Simulation summary

Calculations on hexagonal LiGaGe(11-20) (space group P6<sub>3</sub>mc) (film thickness 10.5 Å) with DFT (PBEsol) yield a workfunction of 4.1 eV.
With DFT (r2SCAN), we obtain for tetragonal LaNiBN(001) (space group P4/nmm) (film thickness 7.5 Å) a workfunction of 2.0 eV.
Calculations on the (11-20) surface of θ-TaN (space group P-6m2) (7.3 Å film) with DFT (PBE) yield a workfunction of 4.5 eV. Measurements on TaN (phase not stated) find a work function of 4.3 eV (film, approximate, gate metal).
With DFT (LDA), we obtain for Au substituting for Pb in a sheet of PbFI (under +1.5% of biaxial strain in its plane, 1 in 8) (remark: doubtful) a workfunction of 5.7 eV.
With DFT (PBE), we obtain for trigonal Hf<sub>2</sub>CN(10-10) (space group P-3m1) (film thickness 5.5 Å) a workfunction of 3.4 eV.
With WC, we obtain for hexagonal PtAu(11-20) (space group P-6m2) (film thickness 9.7 Å) a workfunction of 5.2 eV.
Calculations on MnP-type IrSi(100) (film thickness 8.3 Å) with DFT (PBEsol) yield a workfunction of 5.1 eV. As measured, IrSi (Pnma) has a work function of 5.08 eV (photoemission in UHV).
Calculations on tetragonal Cu<sub>2</sub>TlSe<sub>2</sub>(100) (space group I4/mmm) (film thickness 5.7 Å) with DFT (r2SCAN) yield a workfunction of 5.3 eV.
Calculations on orthorhombic MnP(001) (space group Pnma) (film thickness 8.7 Å) with DFT (r2SCAN) (remark: doubtful) yield a workfunction of 5.1 eV.
Calculations on rhombohedral TiNbCN(11-20) (space group R3m) (film thickness 7.7 Å) with DFT (PBE) yield a workfunction of 3.5 eV.
Calculations on orthorhombic ordered Hf<sub>0.5</sub>Ti<sub>0.5</sub>Si(100) (space group Pmn2<sub>1</sub>) (film thickness 3.7 Å) with DFT (PBEsol) yield a workfunction of 4.2 eV.
Calculations on a Sn dopant on a Sb site (Sn<sub>Sb</sub>) in a sheet of LiSbSe<sub>2</sub> (in-plane strain ε<sub>xx</sub> = ε<sub>yy</sub> = +1%, 12.5% Sn) with PBE+D3 (remark: doubtful) yield a workfunction of 5.0 eV.